Simulation summary

Compound; Symmetry; Case; Functional; Remark; Computed energy gap [eV]; experimental value
(0001) hexagonal close-packed Zn surface; -; 7.4 Å film; PBEsol; -; 0.0; bulk Zn (P63/mmc): band gap 0 eV (a metal, no gap)
(110) monoclinic Na2PS3 surface; No. 12; 16.7 Å film; LAK; -; 3.5; -
(110) tetragonal TiCuAl2 surface; No. 123; 6.0 Å film; PBE; -; 0.0; -
(11-20) trigonal MgHgZnTe3 surface; No. 156; 4.5 Å film; HSE06@PBE; -; 2.8; -
CdAs; -; (010) film, about 8 Å thick; HSE06; -; 1.3; -
Y6GaB2Pb; P4/mmm; -; PBE; -; 0.0; -
tetragonal ordered Hf0.5Ti0.5O2; No. 109; -; PW91; -; 2.3; Hf0.5Ti0.5O2 (orthorhombic, Pbcn): optical gap 3.42 eV (film, as deposited, indirect allowed transition, XPS Hf:Ti 0.48:0.52, optical absorption)
rhombohedral InGaAl2O6; No. 146; -; PBEsol; -; 3.1; -
rhombohedral Sb2S3; No. 166; -; PBE+D3; -; 0.2; Sb2S3 (orthorhombic layered stibnite, Pnma): band gap 1.73 eV (single crystal, UV-visible absorption)
(010) monoclinic PtNiGe2 surface; No. 11; 5.4 Å film; PBE+rVV10L; -; 0.0; -
InAs; -; (110)-cut slab, about 9 Å thick; HSE06@PBE; -; 1.4; -
orthorhombic HfZrTiSiO8; No. 44; -; HSE06; -; 3.8; -
wurtzite AlAs; P63mc; -; PW91; -; 1.7; AlAs (cubic, F-43m): band gap 2.16 eV (indirect)
rock-salt ScN; Fm-3m; (001) surface, 11.3 Å film; HSE06; -; 1.0; bulk ScN (Fm-3m): band gap 0.9 eV
rhombohedral Bi2Te3; No. 166; -; HSE03; -; 0.5; band gap 0.15 eV (tellurobismuthite)
tetragonal LiSc2Ga2; No. 127; -; LDA; -; 0.0; -
α-Ga2O3; R-3c; (0001) surface, 6.8 Å film; HSE06@PBE; -; 4.5; bulk Ga2O3 (α, corundum, R-3c): band gap 5.1 eV
Rb2BiAsO6; Fm-3m; -; PBEsol; -; 0.0; -
(100) orthorhombic MgGeN2 surface; -; 11.0 Å film; PW91; -; 1.4; MgGeN2 (Pna21): band gap 4.28 eV (film, optical transmittance)
monoclinic ordered Ge0.9Sn0.05Si0.05; No. 8; -; r²SCAN+D3(BJ); -; 0.3; -
(11-20) rhombohedral BaMgC2O6 surface; No. 166; 7.5 Å film; r²SCAN; -; 4.4; -
SnBiSbTe4; R3m; sheet, 1 layer; HSE06; -; 0.9; -
rhombohedral GeSb2Se2Te2; No. 160; 2D sheet, 1 layer; HSE06; doubtful: the step to a band edge, which was taken from another method's bands, may not hold here; 0.8; -
(11-20) rhombohedral YAlN2 surface; No. 166; 9.6 Å film; HSE06; -; 2.4; -